Simulation summary

ZrIn₇Cu₁₆O₃₂ (#5); r²SCAN+U; E_f: -1.24 eV atom⁻¹
LaKS₄ (#125); r²SCAN+rVV10; E_f: -1.49 eV atom⁻¹
Ag8MgZn15Al8O32 (I-4); r²SCANh; E_f: -1.89 eV atom⁻¹
HfTiN (P-3m1); DFT-r2SCAN; net magnetic moment μ: 0.00 μ_B/atom
WTaSi₄ (#123); DFT-r2SCAN; atomic volume: 13.9 A^3/atom
chalcopyrite ZnGeP2 (I-42d); DFT-r2SCAN; bulk modulus B: 84 GPa; vs expt.: bulk modulus 79 GPa (energy-dispersive x-ray diffraction in a diamond anvil cell)
Zn₃LiCsO₄ (#8); DFT-HSE06; computed minimum direct energy gap: 3.52 eV; computed band gap with SOC: 3.52 eV; D_calc: 5.57 g/cc; formation energy with respect to competing phases: 32 meV atom⁻¹
LaInSe3 (Pnma); r²SCAN+rVV10; D_calc: 6.54 g/cc; cohesive energy Ec: 4.51 eV atom⁻¹; vs expt.: LaInSe3 (hexagonal): density 5.78 g/cm³ (directly measured density, not X-ray)
Mg₄Te₃Se (#121); DFT-r2SCAN; optical dielectric constant calculated with r2SCAN: 4.83
BeNa₂Se₂ (#72); r²SCAN+rVV10; E_f: -1.16 eV atom⁻¹
MoSn₇O₁₆ (#2); r²SCANh; net magnetic moment μ: 0.00 μ_B/atom
Zr₆Hf₃N (021) (#36); DFT-r2SCAN; specific surface energy: 2.04 J/m²
Er2Rh2Al (Immm); DFT-r2SCAN; bulk modulus B: 118 GPa
Co₄FeTiSi₂ (#123); DFT-r2SCAN; atomic volume: 11.3 A^3/atom
KTi6O12 (I4/m); DFT-r2SCAN; D_calc: 3.75 g/cc; cohesive energy Ec: 6.56 eV atom⁻¹; density of states at the Fermi level: 0.377 per eV per atom
CuNiY (010) (#63), spin polarisation off; DFT-r2SCAN; specific surface energy: 1.52 J/m²
Li₂KBO₃ (#62); DFT-HSE06; computed band gap: 5.97 eV
Zr₅O₂N₅ (#12), interstitial boron (Bᵢ); DFT-r2SCAN; B binding energy (one added atom): -0.98 eV; ΔV on adding one B atom: 2.9 Å^3; change in total magnetic moment of the cell on adding one B atom: 0.00 μB
Ta₂TiN₄ (#63); DFT-r2SCAN (remark: the magnetic order is undecided); net magnetic moment μ: 0.02 μ_B/atom
Ga₂InAg₃Se₆ (110) (#82); r²SCAN+rVV10; specific surface energy: 0.47 J/m²
cadmium metagermanate (#15); DFT-r2SCAN; bulk modulus B: 108 GPa
Fe(C2H2N9)2·4H2O (P21/c); r²SCAN+rVV10 (remark: the magnetic order is undecided); largest atomic magnetic moment: 3.44 μB; magnetization: 0.00 T; energy of the lowest non-ferromagnetic order relative to the ferromagnetic state: 0.0 meV per magnetic atom
Ir₂Ra₃O₉ (#167); DFT-r2SCAN; D_calc: 9.22 g/cc; formation energy with respect to competing phases: -50 meV atom⁻¹; cohesive energy Ec: 5.01 eV atom⁻¹
Au₂Ag₂Pd (#12); DFT-r2SCAN; E_f: -0.11 eV atom⁻¹
Cu₂SiTe₃ (101) (#9); DFT-r2SCAN (remark: may be polar); specific surface energy: 0.39 J/m²
InSiSe₃ (#148); DFT-HSE06; computed minimum direct energy gap: 2.11 eV; computed band gap with SOC: 1.67 eV
SrGd2O4 (Pnma); r²SCAN+rVV10; elongation of the equilibrium morphology: 1.1; degree of flatness of the equilibrium particle shape: 1.14; fractional area of the dominant set of symmetry-equivalent faces on the Wulff polyhedron: 27 %; average surface energy of the equilibrium crystal shape: 1.316 J/m²; 5 nm particle formation energy: -3.419 eV atom⁻¹; Wulff shape sphericity Ψ: 0.94
Zn₈Ge₈Sb₁₅N (#5); HSEsol (remark: without spin-orbit coupling); computed band gap: 0.21 eV
Cs6OCl4 (R-3c), (11-20) surface; r²SCAN+rVV10; VBM depth below vacuum: 3.26 eV
KLiSmTaO5 (P4/nmm); DFT-r2SCAN; E_f: -3.04 eV atom⁻¹
InNb₂B (#194), face: (0 0 1), rich: In; DFT-r2SCAN; γ_(001) (most stable termination, In-rich limit): 1.06 J/m²; (001) work function (most stable termination, In-rich limit): 3.87 eV
Cu₈Si₃CS₁₂ (#1); B3LYP; computed minimum direct energy gap: 1.88 eV; D_calc: 3.51 g/cc; formation energy with respect to competing phases: 67 meV atom⁻¹